Computed values

PBEsol+D3(BJ) run on lithium gallium diselenide (space group #160), Pm order with 50% unlike pairs finished: calculated band-gap energy = 0.0 eV; vs observed: LiGaSe2 (Pna21): band gap = 3.34 eV (single crystal, 298 K)
PBE+D3(BJ) run on HfZrS2TeSe (space group #6), -3.6% biaxial strain in the (001) plane finished: strain energy = 25.07 meV per atom, average in-plane normal stress (+ tensile, − compressive) = -4.685 GPa
DFT-PBE run on In2GaAlO6 (space group #8), +2.4% uniaxial strain along [100], other dimensions held finished: calculated smallest valence-to-conduction band gap at the same k-point = 1.280 eV
DFT-PBE run on Sn2LaNbO6 (space group #123) finished: cell volume per atom = 16 Å³/atom
DFT-PBEsol run on Zn2SeS (space group P-4m2) finished: cell volume per atom = 21 Å³/atom
DFT-PBEsol run on SnPbGe2 (space group #25), +4.5% shear strain between [010] and [100] finished: average nearest-neighbour interatomic distance = 2.616 Å, minimum distance from Pb to its nearest neighbors = 2.722 Å, maximum distance from Pb to its first-shell neighbors = 2.868 Å
DFT-r2SCAN run on RbMnF4 (space group #14) finished: largest local magnetic moment (spin contribution) = 3.780 μB; vs observed: ordered moment = 2.97 μB (for Mn, 1.5 K, neutron powder diffraction)
DFT-PBE run on NiPt3Pd2Au2 (space group #42), +2.25% biaxial strain in the (010) plane finished: electronic density of states near the Fermi level (within about 0.2 eV) = 1.432 states/eV per atom, spin polarization near EF = -46.41 %, largest local magnetic moment (spin contribution) = 0.862 μB, average in-plane normal stress (+ tensile, − compressive) = 5.892 GPa
DFT (LDA) run on ordered Si0.5Sn0.5 (space group #156), -1.5% biaxial strain in the (0001) plane finished: cell volume per atom = 25 Å³/atom
r2SCAN+D3(BJ) run on zinc blende gallium mononitride, +2.25% uniaxial strain along [001] finished: cell volume per atom = 12 Å³/atom; vs observed: unstrained GaN (P63mc): volume = 11.52 Å³/atom (diffraction)
DFT-PBEsol run on Na5LiSe6 (space group #189), -0.8% uniaxial strain along [001] finished: calculated band-gap energy = 0.0 eV
DFT-PBEsol run on scandium orthoaluminate (space group #155), +1.5% biaxial strain in the (11-20) plane, other dimensions held finished: effective mass of electrons = 1.72 m_e
MACE-MPA-0 (machine-learned potential) run on FeB-type hafnium monosilicide finished: cell volume per atom = 17 Å³/atom; vs observed: volume = 16.97 Å³/atom (diffraction)
DFT-PBEsol run on SbGaAl6N8 (space group #6) finished: cell volume per atom = 11 Å³/atom
LDA+SOC run on TiSSe, ultrathin sheet, +2.4% uniaxial strain in its plane, at right angles to a shortest lattice vector, other dimensions held (remark: doubtful) finished: electronic density of states near the Fermi level (within about 0.2 eV) = 0.199 states/eV per atom
SevenNet-l3i5 (machine-learned potential) run on Co3Cu3Sn2 (space group #38), -1.5% biaxial strain in the (001) plane finished: strain energy = 3.259 meV per atom, average in-plane normal stress (+ tensile, − compressive) = -2.546 GPa
DFT (LDA) run on Ge2Pb3C3Sn2 (space group #160) finished: cell volume per atom = 21 Å³/atom
DFT-r2SCAN run on Na2HgI4 (space group I-4), -2% biaxial strain in the (001) plane finished: effective mass of electrons = 0.55 m_e
PBE+U run on LiAgMn2F6 (space group P21/m) finished: calculated band gap on the k-point mesh, which may exceed the true gap (0 if below 0.1 eV) = 2.36 eV
DFT-HSE06 run on MoS2, sheet finished: work function Φ = 6.0 eV
SevenNet-l3i5+D3(BJ) (machine-learned potential) run on ordered Ta1.5Nb1.5Br8 (space group #8) finished: lowest zone-center optical phonon frequency (negative if imaginary) = 17.21 cm-1
DFT (LDA) run on NaCuS (space group #129) finished: cell volume per atom = 16 Å³/atom
DFT-r2SCAN run on RbCdBr3 (space group Pm-3m) finished: unit cell dimension a = 5.509 Å, volumetric mass density = 4.347 g cm⁻³, average nearest-neighbour interatomic distance = 2.983 Å, minimum nearest-neighbour distance for Cd = 2.754 Å; vs observed: RbCdBr3 (NH4CdCl3 type, Pnma): density = 4.68 g/cm³
DFT-PBEsol run on Zn2SnGeO6 (space group #146) (remark: doubtful: it includes the strain energy of another functional's geometry) finished: heat of formation = -1.6 eV per atom